First-principles data

vdW-DF3-opt2 predicts that MoPt2-type VPt₂ (Immm) has a density of states within about 0.4 eV of the Fermi level of 0.731 states/eV per atom. PBEsol predicts that Eu₂Li₂Te₂HF (P-4m2) (1/1 superlattice) has a formation energy of -1.66 eV per atom. rev-vdW-DF2 gives PNCl2 (Cmc21) a hole mass (harmonic mean over directions) of 2.545 m_e. DD-PBE0 predicts that CsRbC₂N₂ (Pm) (1/1 superlattice) has a computed band gap of 8.62 eV. PET-OMAD-S (machine-learned potential) predicts that InAu₃Sb (Pmmn) has a formation energy of -0.09 eV per atom. PBEsol predicts that half-Heusler TmPtSb has a lattice constant a of 6.522 Å, a density of 11.63 g/cm³, a mean distance to the nearest neighbour of 2.824 Å and a mean distance from Pt to its 8 nearest neighbours of 2.824 Å. HISS gives Er₂SbSe (R-3m) a computed band gap of 0.00 eV. TASK gives VWB₄ (Pmma) (2/2 superlattice) a density of states within about 0.4 eV of the Fermi level of 0.386 states/eV per atom. HSE06 gives Ta₆WIr₅ (Cmmm) a formation energy of -0.51 eV per atom. r2SCAN predicts that Hf₂V₄AsP (Amm2) (1/1 superlattice) has a formation energy of -0.72 eV per atom. LDA gives 1T-niobium diselenide a computed band gap of 0.00 eV. As measured, NbSe2 (P63/mmc) has a band gap of 0 eV (a metal, no gap). OFR2 gives TaMo3 (Fm-3m) (remark: doubtful: it includes the strain energy of another functional's geometry) a formation energy of -0.11 eV per atom. PBE0 gives Rb₂K₂AgAuP₂ (Pm) (2/2 superlattice) a computed band gap of 2.35 eV. EAM (force field) gives Mg₄PdPtCu₆ (R-3m) (1/1 superlattice) (remark: doubtful: it relaxed to a cell whose proportions differ from the given one's by over 8%) a volume of 15.6 Å³ per atom. PBEsol+DMFT predicts that Pt₂Pd₂Ni₂AlGa (Pmmm) (1/1 superlattice) has a computed band gap of 0.00 eV. TM gives Co₄Pt₂Cu₃Ni₃ (Pmm2) (1/1 superlattice) (remark: doubtful: it includes the strain energy of another functional's geometry) a formation energy of 0.05 eV per atom. MS-PBEl gives Ru₂BC (P-6m2) (2/2 superlattice) a volume of 9.9 Å³ per atom. HSE06 gives TlKS (Pnma) a computed band gap of 1.96 eV. TM gives Rh3Fe (P63/mmc) a magnetic moment of 0.87 μB per atom. r2SCAN predicts that Zr₂Fe₇ (C2/m) (remark: doubtful: it includes the strain energy of another functional's geometry) has a formation energy of -0.09 eV per atom. vdW-DF2 predicts that BaSrPb4 (P2/m) (1 + 1 superlattice) has a formation energy of -0.48 eV per atom. PBEsol gives Pd3CuAgSb (Pmma) (2 + 2 superlattice) a volume of 15.4 Å³ per atom. HSE03 predicts that Ba₂AlGaSn₂H₂ (P3m1) (2/2 superlattice) has a computed band gap of 0.87 eV. PBEsol predicts that CsNaZn₂AsP (P4mm) (1/1 superlattice) has a volume of 24.5 Å³ per atom. PBEsol gives Pd₆SeS (C2/m) (2/2 superlattice) a volume of 15.5 Å³ per atom. HSE12s gives CaCo2SiGe (I4mm) a density of states within about 0.4 eV of the Fermi level of 0.234 states/eV per atom. LDA gives Ti₂MgZnGa₂ (P-3m1) (2/2 superlattice) a volume of 15.2 Å³ per atom. PBEsol+SOC predicts that Ta₃Ti₃WIr₅ (Cmmm) (2/2 superlattice) has a density of states within about 0.4 eV of the Fermi level of 0.748 states/eV per atom. LDA predicts that Hf₂WAl₂Ga (C2/m) has a density of states within about 0.4 eV of the Fermi level of 0.618 states/eV per atom. PBEsol+DMFT predicts that MoPt₃ (Pm-3m) has a largest lasting moment of a d shell in the paramagnet of 0.781 μB, a largest instantaneous moment of a d shell of 1.971 μB and a mass enhancement of the quasiparticles of 1.366. TM predicts that USbTe (P4/nmm) has a density of states within about 0.4 eV of the Fermi level of 1.157 states/eV per atom, a spin polarisation near the Fermi level of 79.30 % and a largest spin moment on one atom of 2.483 μB. Experimentally, it has an ordered moment of 1.93 μB (tetragonal P4/nmm, single crystal, for U, magnetization). vdW-DF-C09 gives La₂Rh₂Pd₂BiSbAs₂ (P4mm) (1/1 superlattice) a density of states within about 0.4 eV of the Fermi level of 0.453 states/eV per atom.